Calculated properties

We ran PET-OMat-S+D3(BJ) (machine-learned potential) on C40 chromium disilicide (P = 4.5 GPa) (remark: without LO-TO splitting) and found that its top zone-centre optical mode is 505 cm^-1. When CrSi2 (P6422) at ambient pressure is measured, the highest zone-centre phonon is 456 cm⁻¹ (single crystal, 295 K, circularly polarised Raman).
We ran PBEsol on Ba₂O₆PbTi [Fm3̄m] (remark: without LO-TO splitting) and found that its top zone-centre optical mode is 721 cm^-1.
We ran PET-OMat-S+D3(BJ) (machine-learned potential) on CaGa₃H₃Si₃Sr₂ [R3] (remark: without LO-TO splitting) and found that its top zone-centre optical mode is 1139 cm^-1.
When Al2AsBi [P3m1] (on the lattice of Al2AsSb) is calculated with PBE (remark: without LO-TO splitting), the top zone-centre optical mode is 361 cm^-1.
When ZrSi3O8 [P2/m] is calculated with MACE-MPA-0 (machine-learned potential) (remark: without LO-TO splitting), the top zone-centre optical mode is 887 cm^-1.
When hexagonal GaInO₃ [P6₃/mmc] (ε_[0001] = +0.5%, uniaxial) is calculated with PBEsol (remark: without LO-TO splitting), the top zone-centre optical mode is 642 cm^-1.
We ran PBEsol on CdHgS₄Zn₂ [Cm] (remark: without LO-TO splitting) and found that its top zone-centre optical mode is 325 cm^-1.
We ran PET-OMat-S (machine-learned potential) on Hf₃N₄V [Imm2] (remark: without LO-TO splitting) and found that its top zone-centre optical mode is 660 cm^-1.
We ran PET-OMat-S (machine-learned potential) on CrMnPSb [P3m1] (remark: without LO-TO splitting) and found that its top zone-centre optical mode is 315 cm^-1.
When CeFe₄La [F4̄3m] is calculated with PET-OMat-S (machine-learned potential) (remark: without LO-TO splitting), the top zone-centre optical mode is 207 cm^-1.
We ran SevenNet-l3i5 (machine-learned potential) on CPb₃Si₂ [I4̄m2] (remark: without LO-TO splitting) and found that its top zone-centre optical mode is 385 cm^-1.
We ran PET-OMat-S (machine-learned potential) on PtW [P4/mmm] (-4.5% [110] uniaxial strain, lateral dimensions fixed) (remark: without LO-TO splitting) and found that its top zone-centre optical mode is 178 cm^-1.
When HfS₄Ti [P3̄m1] (ε_[0001] = -1.2%, uniaxial) is calculated with optB88-vdW (remark: without LO-TO splitting), the top zone-centre optical mode is 349 cm^-1.
When an ultrathin sheet of SSeW is calculated with PET-OMAD-S (machine-learned potential) (remark: without LO-TO splitting), the top zone-centre optical mode is 416 cm^-1.
When trigonal tellurium [P3₁21] (P = 4.5 GPa) is calculated with LDA (remark: without LO-TO splitting), the top zone-centre optical mode is 129 cm^-1. Experimentally, Te (P3221) at ambient pressure has a highest zone-centre phonon of 141 cm⁻¹ (Raman at room temperature).
When an ultrathin sheet of CaH₂O₂ (biaxial strain ε_∥ = +0.75%) is calculated with MACE-MPA-0 (machine-learned potential) (remark: without LO-TO splitting), the top zone-centre optical mode is 3818 cm^-1.
We ran LDA on trilithium arsenide [P6/mmm] (remark: without LO-TO splitting) and found that its top zone-centre optical mode is 511 cm^-1.
We ran EAM (force field) on Al2Cu [P-3m1] (remark: doubtful: it relaxed to a cell whose proportions differ from the given one's by over 8%; without LO-TO splitting) and found that its top zone-centre optical mode is 277 cm^-1.
We ran PBE on rubidium tantalate [Pm3̄m] (remark: without LO-TO splitting) and found that its top zone-centre optical mode is 466 cm^-1.
We ran PET-OMat-S (machine-learned potential) on CoPtSi2 [P4/mmm] (remark: doubtful: it relaxed to a cell whose proportions differ from the given one's by over 8%; without LO-TO splitting) and found that its top zone-centre optical mode is 402 cm^-1.
When BiLi₂NbO₆ [R3] is calculated with SevenNet-l3i5 (machine-learned potential) (remark: without LO-TO splitting), the top zone-centre optical mode is 687 cm^-1.
When half-Heusler AuScSn (ε_[001] = +1.5%, uniaxial) is calculated with PBEsol (remark: without LO-TO splitting), the top zone-centre optical mode is 204 cm^-1.
When CdZnTe2 [P-4m2] (+2.4% biaxial strain in the (110) plane) is calculated with bond-order (force field) (remark: without LO-TO splitting), the top zone-centre optical mode is 230 cm^-1.
When stishovite (silicon(IV) oxide) is calculated with r2SCAN (remark: without LO-TO splitting), the top zone-centre optical mode is 957 cm^-1. Measurements on SiO2 (P42/mnm) find a highest zone-centre phonon of 967 cm⁻¹ (rutile (stishovite), Raman scattering).